DFT results

When Cu$_6$TaTe$_8$V in #115 is calculated with DFT (PBEsol), the computed energy band gap is 0.63 eV.

We ran vdW-DF on Au$_3$Ba$_2$ in #166 and found that its computed energy band gap is 0.00 eV.

We ran sX-LDA on NiPd$_2$RuSi$_4$ in #6 and found that its computed energy band gap is 0.00 eV.

We ran r2SCANh on ordered MgS$_{0.5}$Se$_{0.5}$ in #156 and found that its computed energy band gap is 4.09 eV.

When face-centered cubic Rn is calculated with HSE06+D3, the computed energy band gap is 6.07 eV.

In experiments on NbO4Sc (P2/c), the optical gap is 4.8 eV (from a fit with excitons, not a Tauc plot, at room temperature, by diffuse reflectance, on a powder). When NbO$_4$Sc in #115 is calculated with GW (G0W0 from HSE06), the computed energy band gap is 3.47 eV.

We ran optB88-vdW on Al$_4$GeRu$_6$Si in #12 (+1% uniaxial strain along [100], other dimensions held) and found that its computed energy band gap is 0.00 eV.

We ran HSE06 hybrid DFT on Nb$_2$PtV in #131 (spins alternating (001) planes) and found that its computed energy band gap is 0.00 eV.